Calculated properties

We ran DFT (PBEsol) on LaDyZn₂Ga₂ in P3m1, no. 156 and found that its ΔEf is -0.59 eV per atom. We ran r2SCAN+U on stannous tungstate (SnWO₄) in Cmmm, no. 65 and found that its ΔEf is -1.96 eV per atom. Experiment gives SnWO4 (phase not stated) a formation enthalpy of -1163 kJ/mol, or -2.009 eV/atom (298 K). When YIrH₆ in R3̄m, no. 166 is calculated with r2SCAN meta-GGA, the ΔEf is -0.53 eV per atom. When Ti₅Ge₃ in P6₃/mcm, no. 193 is calculated with r2SCAN meta-GGA, the ΔEf is -0.75 eV per atom. Measurements on it find a formation enthalpy of -558.4 kJ/mol, or -0.7234 eV/atom (powder, 298 K, Knudsen effusion mass spectrometry). We ran r2SCAN meta-GGA on InTa₂Se₄ in R3̄m, no. 166 and found that its ΔEf is -0.82 eV per atom. We ran r2SCAN meta-GGA on GaSbO4 in Cmmm and found that its ΔEf is -1.79 eV per atom. When TmHf₃B₈ in P6/mmm, no. 191 is calculated with r2SCAN meta-GGA, the ΔEf is -1.01 eV per atom. When Fe4Co3IrAl5Si3 in R3m is calculated with DFT (PBEsol), the ΔEf is -0.61 eV per atom.